wurtzite zinc telluride (P6$_{3}$mc, no. 186) / GW (G0W0@PBE) / computed E$_{g}$^dir 2.284 eV; vs experiment: ZnTe (P63mc): band gap 2.3 eV (nanostructure, micro-photoluminescence of single nanowires at room temperature)
Rb2PbO3 (Cmcm) / DFT (r2SCAN) / computed E$_{g}$^dir 1.843 eV
tetragonal Zr$_{2}$SrPbO$_{6}$ (P4/mmm, no. 123) / DFT (r2SCAN) / computed E$_{g}$^dir 3.601 eV
HfSnO4 (Cmmm), +1% uniaxial strain along [100] / HSE06@PBE / computed E$_{g}$^dir 3.840 eV
tetragonal SnTiPb$_{2}$O$_{6}$ (P4/mmm, no. 123) / HSEsol / computed E$_{g}$^dir 3.032 eV
hexagonal cadmium(II) telluride / DFT (PBE) / computed E$_{g}$^dir 0.865 eV; vs experiment: CdTe (P63mc): band gap 1.47 eV (film, UV-Vis absorption)
Sc3InN4 (Cmmm), +2% uniaxial strain along [001], other dimensions held / HSEsol / computed E$_{g}$^dir 1.754 eV
SnPS3, sheet / HSE06@PBE / computed E$_{g}$^dir 2.486 eV
NaNbO3 (R3c) / rSCAN / computed E$_{g}$^dir 3.176 eV; vs experiment: NaNbO3 (Pbcm): smallest direct gap 4.45 eV (295 K, spectroscopic ellipsometry)
monoclinic VTaO$_{5}$ (P2/m, no. 10) / vdW-DF-cx / computed E$_{g}$^dir 1.041 eV
Sc2GaN3 (P-3m1) / hybrid DFT (HSE06) / computed E$_{g}$^dir 3.223 eV
monoclinic ZrSi$_{2}$O$_{6}$ (C2, no. 5) / RPBE / computed E$_{g}$^dir 5.427 eV
monoclinic Mo$_{4}$S$_{4}$SeTe$_{3}$ (Cm, no. 8), biaxially strained by -1.6% in the (100) plane / GLLB-SC / computed E$_{g}$^dir 0.852 eV
tetragonal AlBN$_{2}$ (P-4m2, no. 115), under +3.6% shear between [100] and [001] / hybrid DFT (HSE06) / computed E$_{g}$^dir 4.374 eV
Sb2STe2 (Cm) / r²SCAN+D3(BJ) / computed E$_{g}$^dir 0.436 eV
Cd8S3Se5 (P2/m) / HSEsol / computed E$_{g}$^dir 0.444 eV
rhombohedral ZrFe$_{2}$BaO$_{6}$ (R3, no. 146) / DFT (PBEsol) / computed E$_{g}$^dir 0.913 eV
rhombohedral sodium yttrium sulfide (NaYS$_{2}$) (R-3m, no. 166) / PBE0@PBE / computed E$_{g}$^dir 5.002 eV
tetragonal Zr$_{2}$ScNaO$_{6}$ (I-42m, no. 121) / PW91 / computed E$_{g}$^dir 3.082 eV
rhombohedral Zn$_{3}$Hg$_{2}$S$_{4}$Se (R3m, no. 160) / hybrid DFT (HSE06) / computed E$_{g}$^dir 1.382 eV
monoclinic Bi$_{4}$Te$_{3}$SSe$_{2}$ (Pm, no. 6) / HSE06@PBE / computed E$_{g}$^dir 1.023 eV
rhombohedral CuLiFBr (R3m, no. 160) / PBE0 / computed E$_{g}$^dir 3.075 eV
CuPt-type GaInAs$_{2}$, biaxially strained by +1.5% in the (0001) plane / PBE+D3(BJ) (remark: doubtful: the gap is so narrow that the bands may be crossed or inverted) / computed E$_{g}$^dir 0.050 eV; vs experiment: Ga0.5In0.5As (alloy, F-43m): band gap 0.72 eV (polycrystal, 300 K, direct, n = 5e16 to 2.5e18 cm-3, photoconductivity)
AlBAs$_{2}$, 2D sheet / DFT (LDA) / computed E$_{g}$^dir 1.537 eV